First-principles data

Calculations on the (11-20) face of SnPbSSe (R3m) (4.2 Å film) with PBE yield a calculated minimum direct band gap of 1.467 eV. With LDA, we obtain for a nanosheet of PbGeBr₂I₂ (P2/m) (1 layer) a calculated minimum direct band gap of 2.395 eV. With HSE06@PBE, we obtain for the (10-10) face of 2H-AlP (6.7 Å film) a calculated minimum direct band gap of 2.932 eV. Experiment gives bulk AlP (zincblende, F-43m) a smallest direct gap of 3.62 eV (300 K, excitonic gap, photoluminescence). Calculations on the (1 0 0) face of BiCuOTe (P4/nmm) (8.0 Å film) with PBE (remark: doubtful: the gap is so narrow that the bands may be crossed or inverted) yield a calculated minimum direct band gap of 0.299 eV. With PBE+D3(BJ), we obtain for a nanosheet of 6H-CdI₂ (P-3m1) (3 layers) a calculated minimum direct band gap of 2.376 eV. Measurements on CdI2 (P63mc) find a smallest direct gap of 3.8 eV (at an unstated temperature, by optical reflectivity, on a single crystal). Calculations on MoSeTe (Pmma) with LDA yield a calculated minimum direct band gap of 0.759 eV. Calculations on ZnSiO₃ (C2/m) with LDA yield a calculated minimum direct band gap of 2.778 eV. Calculations on a sheet of W2SSe3 (Pmn21) (1 layer) with HSE06@PBE yield a calculated minimum direct band gap of 2.174 eV. With LDA, we obtain for a nanosheet of HfSSe (P3m1) (4 layers) a calculated minimum direct band gap of 1.380 eV. With rev-vdW-DF2, we obtain for the (11-20) surface of Ca2SeTe (R3m) (9.5 Å film) a calculated minimum direct band gap of 2.257 eV. Calculations on β-MgCl₂ (P-3m1) with PBE0 yield a calculated minimum direct band gap of 7.470 eV. In the lab, MgCl2 (R-3m) shows a band gap of 9.2 eV.